Simulation summary

- TiS3 [P21/m, no. 11]: HSEsol heat of formation -1.2 eV atom⁻¹
- rock-salt TiC [Fm-3m, no. 225]: vdW-DF-cx V/N 10 Å³ per atom [lab value: volume = 10.13 Å³/atom (diffraction)]